r²SCAN+U predicts that CrO(SO4) (C2/c) has a density of 3.50 g/cm3 and an electronic density of states at the Fermi level N(EF) of 0.092 per eV per atom.

r²SCAN+U gives Cr2VWO8 (Imm2) a calculated band gap of 0.7 eV.

GGA-PBEsol gives La2U2O9 (P-3m1) a volume per atom of 14 A^3/atom.

GGA-PBE gives In7IrSiO8 (F-43m) a volume per atom of 16 A^3/atom.

r²SCAN+rVV10 gives Li2SrSiS4 (I-42m) a net magnetization of 0.0 μB per atom.

r²SCAN gives KMn2AsS (Pnma) a calculated band gap of 1.1 eV.

r²SCAN predicts that Ca3Cr2O5 (Immm) has a maximum on-site magnetic moment of 2.61 μB, a magnetization of 0.00 T and an energy by which FM order is favored over the best competing order of -395 meV per magnetic atom.

r²SCAN+rVV10 gives strontium hexafluoroplumbate(IV) (R-3) a net magnetization of 0.0 μB per atom.

r²SCAN+rVV10 predicts that Ta3C2Te2 (P-3m1) has a net magnetization of 0.0 μB per atom.

a Pourbaix diagram (r²SCAN, with tabulated energies of ions and oxides) gives ScRhSi2 (Pnma) (pH: 7) a Pourbaix decomposition energy at pH 7 and 1.23 V of 6.49 eV per atom, a proportion of atoms other than O and H forming aqueous or gaseous species at 1.23 V and pH 7 of 25 % and a Pilling–Bedworth ratio for the O-containing solids formed at pH 7 and 1.23 V of 1.6.

GGA-PBE predicts that potassium chromite (R3m) has a volume per atom of 12 A^3/atom. In the lab, KCrO2 (R-3m) shows a volume of 11.97 Å³/atom (diffraction).

r²SCAN predicts that WCr6Pt (Pm-3) has a net magnetization of 0.0 μB per atom.

r²SCAN predicts that BaRh2Pb3 (P6/mmm) has a volume per atom of 26 A^3/atom.

r²SCAN predicts that CaVN2 (P4/nmm) has a maximum on-site magnetic moment of 0.73 μB, a magnetization of 0.23 T, a magnitude of the spin polarization at the Fermi level of 100 % and an energy by which FM order is favored over the best competing order of 0.7 meV per magnetic atom.

r²SCAN gives ScZnAl (Imma) a volume per atom of 17 A^3/atom.

r²SCAN predicts that Os3As2P4 (Pnnm) has a density of 10.04 g/cm3, a decomposition energy (negative if stable) of 7 meV atom⁻¹ and an E_coh per atom of 5.34 eV per atom.